r2SCAN+D3(BJ) run on montroydite (mercury(II) oxide), (010) biaxial strain, ε_∥ = -2.4%, ε_⊥ = 0 finished: effective mass of electrons = 0.83 m₀
rVV10 run on alpha-lead(II) oxide [P4/nmm, #129], +2% [100] uniaxial strain finished: effective mass of electrons = 0.30 m₀
WC run on hexagonal AgCuO₄Sc₂ [P6̄m2, #187] finished: effective mass of electrons = 0.78 m₀
SCAN run on tetragonal HfO₁₀Ta₂W [P4, #75], at a pressure of 10 GPa finished: effective mass of electrons = 2.75 m₀
HSE06+D3 run on C10H10O4Te2 [P-1], at 1 GPa finished: effective mass of electrons = 1.16 m₀
r²SCAN run on tetragonal CdF₄Pb [P4/mmm, #123], at a pressure of 15 GPa finished: effective mass of electrons = 0.45 m₀
HSE06 run on monoclinic Na₂CN₂ (disodium cyanamide) [C2/m, #12], (001) plane strained biaxially by +1% finished: effective mass of electrons = 0.66 m₀
LDA run on rhombohedral O₆Si₂SnZn [R3, #146] finished: effective mass of electrons = 0.90 m₀
HSE06 run on trigonal AgF₆RbSi [P312, #149] finished: effective mass of electrons = 0.68 m₀
r²SCAN run on tetragonal Al₄GaN₅ [I4/m, #87], -1.5% [100] uniaxial strain finished: effective mass of electrons = 0.42 m₀
TASK run on tetragonal CdSiP₂ (cadmium silicon phosphide) [I4̄2d, #122], (001) plane strained biaxially by -0.75% finished: effective mass of electrons = 0.34 m₀
PBEsol run on Cd7BeS6Se2 [P3m1] finished: effective mass of electrons = 0.12 m₀
rev-vdW-DF2 run on orthorhombic CF₄ (carbon tetrafluoride) [Cmc2₁, #36], at a pressure of 3 GPa finished: effective mass of electrons = 0.68 m₀
mBJ run on wolframite-type InVO4 [P2/c] (remark: doubtful) finished: effective mass of electrons = 4.31 m₀
LAK run on monoclinic AlLu₂NbO₇ [Cm, #8] (remark: doubtful) finished: effective mass of electrons = 2.81 m₀
LDA run on monoclinic I₆LiTa [C2/m, #12] (remark: doubtful) finished: effective mass of electrons = 0.87 m₀
LAK run on orthorhombic AsK₂PSi [Ima2, #46] finished: effective mass of electrons = 0.75 m₀
PBEsol run on orthorhombic AgAsNa₂S₄ [Pmn2₁, #31] finished: effective mass of electrons = 0.31 m₀
PBEsol run on trigonal Bi₂S₃ (bismuth(III) sulfide) [P31c, #159], (0001) plane strained biaxially by +0.8% finished: effective mass of electrons = 0.22 m₀ [experiment: Bi2S3 (Pnma): electron mass 0.76 m_e (polycrystal, 3.4e+19 carriers per cm³, 295 K)]
PBEsol run on triclinic H₂KO₆RbS₂ [P1, #1], +1.5% [001] uniaxial strain finished: effective mass of electrons = 1.41 m₀
SG4 run on BeCd3Se2Te2 [Pmm2] finished: effective mass of electrons = 0.09 m₀
r2SCAN+D3(BJ) run on orthorhombic C₂H₄S₂ [Pna2₁, #33], [010], [100] shear strain component = +1.5% (remark: doubtful: the cell may not be fully relaxed) finished: effective mass of electrons = 2.37 m₀
r²SCAN run on monoclinic AsB₂Sb [Cm, #8], uniaxial ε_[100] = +3%, ε_⊥ = 0 finished: effective mass of electrons = 0.29 m₀
r²SCAN run on monoclinic Cd₄S₃Se [Pm, #6], [100], [001] shear strain component = +4.5% finished: effective mass of electrons = 0.14 m₀